compound  functional  calculated bandgap [eV]  observed
WZ indium monoarsenide  HSE03  0.27  InAs (wurtzite, P63mc): band gap = 0.48 eV (nanostructure, 10 K, polarized photocurrent spectroscopy)